Calculated properties

Task: estimate the LDA result for CdMgS2 (P3m1) (at 8 GPa).
Answer: cell volume per atom 20.7 Å³/atom

Task: estimate the LDA result for TaSe2 (P63/mmc).
Answer: ΔHf -0.83 eV/atom

Experimentally, In2S3 (R-3c) has a volume of 21.83 Å³/atom (diffraction).
Q: What does PBE give for ε-indium sulfide?
A: The cell volume per atom is 22.9 Å³/atom.

Task: estimate the PBEsol result for Zn2HfSnO6 (R3).
Answer: cell volume per atom 11.4 Å³/atom

Q: What does MACE-MPA-0 (machine-learned potential) give for Fe4CoMn2Ni (R3m)?
A: The cell volume per atom is 11.3 Å³/atom.

Experiment gives PbTiO3 (perovskite, P4mm) a static permittivity of 200 (approximate value).
Q: What does PBEsol give for lead titanate (R3m)?
A: The εs is 218.8.

Task: estimate the LDA result for AsGa2P (P3m1) (in the In2PAs lattice).
Answer: K0 22 GPa

Q: What does SCAN give for Ba2CaO9Pb3 (P-3m1)?
A: The average DOS within approximately ±0.4 eV of the Fermi level is 0.384 states/eV per atom.

Task: estimate the r2SCAN+SOC result for an ultrathin sheet of MoSSe3Sn.
Answer: average DOS within approximately ±0.2 eV of the Fermi level 0.343 states/eV per atom

Task: estimate the PBEsol result for GeSi2 (P-3m1) (-1.2% uniaxial strain along [1-100]).
Answer: cell length a 3.863 Å, lattice parameter c 9.540 Å, mass density 3.443 g/cm³, mean nearest-neighbour (NN) spacing 2.358 Å, shortest center-to-vertex distance in the Ge coordination polyhedron 2.375 Å and maximum first-shell bond length around germanium 2.452 Å

Task: estimate the PBEsol result for hcp Sn (P63/mmc).
Answer: average DOS within approximately ±0.2 eV of the Fermi level 0.512 states/eV per atom

Q: What does PBE give for niobium?
A: The average DOS within approximately ±0.2 eV of the Fermi level is 1.536 states/eV per atom and the Fermi velocity averaged over the Fermi surface is 5.533 10⁵ m/s.

Q: What does PBE give for hafnium germanate (Cmmm) (+0.75% uniaxial strain parallel to [010])?
A: The calculated band gap is 1.50 eV.

Task: estimate the MACE-MPA-0 (machine-learned potential) result for V3C2 (Pnma) (remark: without LO-TO splitting).
Answer: highest phonon wavenumber at q = 0 (without LO–TO splitting) 569 1/cm

Task: estimate the HSE06@PBE result for S2SeZn3 (Cc) (-0.8% uniaxial strain parallel to [100]).
Answer: calculated band gap 3.21 eV

Q: What does r2SCAN give for NbSe10Ta3 (Pm) (remark: doubtful: it includes the strain energy of another functional's geometry)?
A: The ΔHf is -0.59 eV/atom.

Q: What does PBE give for As2Ga5P3 (Imm2)?
A: The electron band mass is 0.08 mₑ.

In the lab, unstrained LiCl (Fm-3m) shows a static permittivity of 11.05 (298 K, at 2 MHz).
Task: estimate the PBE result for wurtzite lithium chloride (-2.4% biaxial strain parallel to (0001)).
Answer: εs 4.6

Task: estimate the MACE-MPA-0 (machine-learned potential) result for TaCoCr (P3m1).
Answer: lowest ω_opt(Γ) (< 0 if imaginary) 105.7 1/cm

Q: What does MACE-MPA-0 (machine-learned potential) give for GePdRu (P4/nmm)?
A: The lowest ω_opt(Γ) (< 0 if imaginary) is 44.13 1/cm.

Task: estimate the TPSS result for CoNi2Si6 (P-3m1).
Answer: average DOS within approximately ±0.2 eV of the Fermi level 0.194 states/eV per atom

Task: estimate the PBE result for Ge7C (P3m1) (remark: doubtful: the k-mesh, or the interpolation on it, may be too coarse).
Answer: average DOS within approximately ±0.2 eV of the Fermi level 0.087 states/eV per atom

Q: What does MACE-MPA-0 (machine-learned potential) give for As2GaIn (P3m1) (+1.6% biaxial strain parallel to (0001), zero out-of-plane strain)?
A: The ΔE vs. the undeformed cell is 5.173 meV atom⁻¹ and the ⟨σ∥⟩ (tension positive) is 1.863 GPa.

Q: What does HSE06@PBE give for MgSe4Zn3 (Pmm2)?
A: The calculated min. direct gap is 2.395 eV.

Q: What does PBE+D3(BJ) give for SSeSi (P3m1)?
A: The electron band mass is 0.32 mₑ.

Task: estimate the MACE-MPA-0 (machine-learned potential) result for AuZn3B (P6/mmm) (at 6 GPa).
Answer: cell volume per atom 13.4 Å³/atom

Q: What does PET-OMAD-S (machine-learned potential) give for C15 Al2Sc (Fd-3m) (+1.5% axial strain along [111] at fixed cross-section)?
A: The ΔE vs. the undeformed cell is 1.837 meV atom⁻¹ and the uniaxial stress σ (positive in tension) is 2.200 GPa.

Task: estimate the r2SCAN result for vanadium dioxide (I4/mmm) (+1% biaxial strain parallel to (100)).
Answer: magnetic moment 0.33 Bohr magnetons per atom

Task: estimate the PBEsol result for AlAs2Ga3PSb (Pm) (+1.5% biaxial strain parallel to (001), zero out-of-plane strain) (remark: doubtful).
Answer: electron band mass 0.04 mₑ

Task: estimate the PET-MAD-S 1.6+D3(BJ) (machine-learned potential) result for O3-NaCoO2 (R-3m) (+3% uniaxial strain along [1-100], other dimensions held).
Answer: ΔE vs. the undeformed cell 8.273 meV atom⁻¹ and uniaxial stress σ (positive in tension) 9.560 GPa

Q: What does HSE06+D3(BJ)-ATM give for AlGaIn2O6 (P-6m2) (-3% uniaxial strain parallel to [11-20])?
A: The calculated band gap is 3.81 eV.

In the lab, unstrained ZnSe (wurtzite, P63mc) shows a band gap of 2.8 eV (0 K, direct).
Task: estimate the HSE06@PBE result for wurtzite zinc selenide (P63mc) (-1.2% biaxial strain parallel to (10-10)).
Answer: calculated min. direct gap 2.199 eV